ordered Hg0.75Cd0.25Te (Pc, No. 7) was studied in BEEF-vdW, where its atomic volume equals 38.1 A^3/atom. Within PBEsol, I substituting for S (site 2 of 3) in a sheet of MoVS3Se (8.33% I) is found to have a DOS near EF (about ±0.4 eV) of 0.489 states/eV per atom. Within r2SCAN, Sb substituting for Se in ordered Mg0.75Zn0.25Se (P-43m, No. 215) (1 in 16) is found to have a net spin magnetic moment per cell of 1 μ_B and a largest on-site spin moment of 0.279 μ_B. Ga9Cu2Sc3 (Immm, No. 71) was studied in PBEsol, where its formation energy per atom equals -0.45 eV atom⁻¹. Within r2SCAN, the (100) surface of CuBaSi (P4/nmm, No. 129) (8.3 Å film) is found to have a surface energy per unit area of 0.73 J m-2. Experiment gives Fe13Ge3 (Pm-3m) a = 5.763 Å. Fe13Ge3 (Pm-3m, No. 221) was studied in r2SCAN, where its a-axis lattice constant equals 5.769 Å. Within HSE06, the (100) surface of Co3B (Pnma, No. 62) (7.6 Å film) is found to have a net spin moment of 1.37 μB per atom. Within PBEsol+DMFT, the (100) surface of Mn3Si (Pmmn, No. 59) (4.1 Å film) is found to have a largest long-lived d-shell local moment in the paramagnetic state of 1.745 μ_B, a max. d-shell μ_inst of 2.607 μ_B and a m*/m_band of 3.836. MoBr4 (C2/m) was studied in HSE12s, where its calculated E_gap equals 0.00 eV. Rh3Co7 (Amm2) was studied in SevenNet-l3i5 (machine-learned potential), where its shear modulus (VRH average) equals 69.78 GPa, its Young's modulus E in the Hill approximation equals 186.1 GPa, its Poisson's ratio (Hill) equals 0.334, its longitudinal sound speed in the polycrystalline material equals 5.275 km s⁻¹, its polycrystalline transverse sound velocity equals 2.636 km s⁻¹ and its ΘD (elastic) equals 385.4 K. The (110) surface of Co2VMg (P4/mmm, No. 123) (4.0 Å film) was studied in r2SCAN (remark: doubtful), where its net spin moment equals 0.26 μB per atom. Within LDA, Fe substituting for Se (site 1 of 2) in γ-InSe (R3m) (1 in 14) (remark: doubtful: it includes the strain energy of another functional's geometry) is found to have a substitutional energy of 4.16 eV. hexagonal close-packed Al was studied in LDA, where its DOS near EF (about ±0.4 eV) equals 0.415 states/eV per atom. Experiment gives Cu (Fm-3m) a volume of 11.81 Å³/atom (diffraction). hcp Cu (P63/mmc, No. 194) was studied in SevenNet-0 (machine-learned potential), where its atomic volume equals 11.8 A^3/atom. Within PET-OMat-S+D3(BJ) (machine-learned potential), GaInSSe (Cm, No. 8) is found to have an atomic volume of 23.8 A^3/atom. A neutral missing Ru atom (14-fold site) in Al6Cu2IrRu3 (P4/mmm, No. 123) (48-atom cell, from the pure elements) was studied in r2SCAN, where its energy of formation equals 1.60 eV. A neutral In-on-Sb antisite (next to 4 In) in Ga3In3As2Sb4 (Cm, No. 8) (36-atom cell) was studied in PBEsol, where its calculated gap between the highest occupied and lowest unoccupied levels equals 0.000 eV. Within B3PW91, a neutral Ga vacancy (site 3 of 4) in InGa4NAs4 (Cm) (30-atom cell) (remark: doubtful: the moment doesn't fit the electron count, so bands are partly filled on this k-mesh) is found to have a net spin magnetic moment per cell of 1.5 μ_B and a largest on-site spin moment of 0.089 μ_B. Within rVV10, a 2D sheet of Cd2MgCl6 (C2/m, No. 12) (1 layer) is found to have a formation energy per atom of -1.48 eV atom⁻¹. Mo3TaS7Se (P3m1, No. 156) was studied in r2SCAN+D3(BJ), where its a-axis lattice constant equals 3.224 Å and its cell parameter along the c axis equals 24.77 Å. Within optPBE-vdW, MoCu2Se4 (P-42m, No. 111) (remark: doubtful: it includes the strain energy of another functional's geometry) is found to have a formation energy per atom of -0.33 eV atom⁻¹. Sn6LaMg (P4/mmm, No. 123) was studied in HSE06, where its DOS near EF (about ±0.4 eV) equals 0.380 states/eV per atom. The (010) surface of Ni2CoMo3Si3 (Imm2, No. 44) (8.1 Å film) was studied in PET-OMat-S (machine-learned potential), where its surface energy per unit area equals 1.73 J m-2. Within PBEsol, MnFeAl4 (P4/mmm) is found to have a formation energy per atom of -0.31 eV atom⁻¹.